At the PBEsol level, PdPtSi<sub>2</sub> in Pmc2<sub>1</sub> (ε<sub>biax</sub> = +3% in the (001) plane, all other strains zero) (remark: doubtful) shows an E(ε) − E(0) of 30.75 meV per atom.

According to r2SCAN, C<sub>3</sub>GeSi<sub>4</sub> in Cm has a theoretical band gap E<sub>g</sub> of 0.0 eV.

At the PBEsol level, MnRhAs in P-62m shows a net magnetization of 1.1 μB/atom.

At the AM05 level, ruthenium monosilicide in Fm-3m shows an average volume per atom of 14 Å3/atom.

In experiments on unstrained EuH2 (Pnma), the volume is 14.20 Å³/atom (diffraction). According to SevenNet-l3i5+D3(BJ) (machine-learned potential), europium dihydride in Pnma ((001) in-plane biaxial strain of +0.75%) has an average volume per atom of 13 Å3/atom.

At the PBE level, BrLiNiO<sub>6</sub> in P312 (cell parameters taken from LiNiO<sub>6</sub>I) (remark: doubtful) shows a mean distance d<sub>avg</sub> of the 6 nearest atoms from the Br site of 1.843 Å.

At the LDA level, CdMgO<sub>4</sub>Sn<sub>2</sub> in Pm shows a theoretical direct band gap of 1.179 eV.

According to SevenNet-l3i5 (machine-learned potential), InGa4Sb5 in Cm has a B<sub>0</sub> of 27 GPa.

At the LAK level, Cu<sub>2</sub>Ru in Fm-3m shows a net magnetization of 0.7 μB/atom.

According to LDA, a 2D sheet of Al<sub>2</sub>SSe (biaxially strained in plane by +2%) (remark: without LO-TO splitting) has a highest-frequency Γ mode without LO–TO splitting of 474 cm^-1.

In the lab, unstrained C (diamond, Fd-3m) shows an electron mass of 0.386 m_e (single crystal, conductivity, time-resolved cyclotron resonance). At the r2SCAN level, carbon in Fd-3m ((001) in-plane biaxial strain of -0.5%) shows an electron effective mass of 0.38 m₀.

According to r2SCAN+D3(BJ), NbReS<sub>2</sub>Se<sub>2</sub> in P-6m2 ((0001) in-plane biaxial strain of -3%) has a theoretical band gap E<sub>g</sub> of 0.0 eV.

At the rigid-ion Morse (force field) level, Mg<sub>3</sub>O<sub>4</sub>Zn in Cmmm (under uniaxial strain of -0.8% in the [010] direction) shows an average volume per atom of 9 Å3/atom.

According to PET-OMat-S (machine-learned potential), CFe<sub>4</sub>GeTi<sub>2</sub> in R-3m has a lowest optical-branch frequency at the BZ center (negative for an imaginary mode) of -270.3 cm^-1.

At the PBEsol level, Ge<sub>5</sub>Si<sub>4</sub>Sn in R3m ((0001) in-plane biaxial strain of -2%) shows a (0001) out-of-plane strain of 0.984 %.

According to PET-OMAD-S (machine-learned potential), N<sub>4</sub>TaW<sub>3</sub> in Amm2 has a Hill-averaged shear modulus G<sub>H</sub> of 142.4 GPa, a modulus of elasticity (Hill average) of 376.5 GPa, a Poisson's ratio (Voigt–Reuss–Hill average) of 0.322, a longitudinal wave speed c<sub>L</sub> in a polycrystal of 5.823 km s⁻¹, a speed of sound (shear waves, polycrystal) of 2.987 km s⁻¹ and a θ<sub>D</sub>^el of 458.5 K.

According to LDA, Ag<sub>3</sub>Hf in Pm-3m (remark: without LO-TO splitting) has a highest-frequency Γ mode without LO–TO splitting of 143 cm^-1.

At the PBE level, Ga<sub>4</sub>Mn<sub>4</sub>Nd<sub>3</sub> in I-43m shows an E<sub>f</sub> of -0.3 eV/atom.

At the PBE level, AgAu<sub>3</sub>Cu<sub>2</sub>Sn<sub>2</sub> in Pm ((001) in-plane biaxial strain of -1.5%) shows a lattice parameter a of 5.426 Å, a cell parameter along the b axis of 4.190 Å, a lattice constant c of 6.666 Å, a volumetric mass density of 11.87 g/cc, an average nearest-neighbor distance of 2.704 Å and a shortest Ag–X distance (X in the first shell) of 2.697 Å.

At the RPBE level, a 2D sheet of MoS<sub>4</sub>W shows an electron affinity (EA) of 4.1 eV.

According to WC, a 2D sheet of Pt<sub>3</sub>Se<sub>8</sub>Sn has an ionization potential of 5.5 eV.

According to r2SCAN, strontium zirconium trioxide in Pm-3m (pressurized to 20 GPa) (remark: doubtful) has a harmonic mean of the directional hole effective masses of 1.180 m₀.

At the r2SCAN+D3(BJ) level, GeSSe in P3m1 shows a harmonic mean of the directional hole effective masses of 0.506 m₀.

According to HSE06@PBE, a sheet of Mo2S3Se (+2% biaxial strain in its plane) (remark: doubtful) has an ionization potential of 6.1 eV.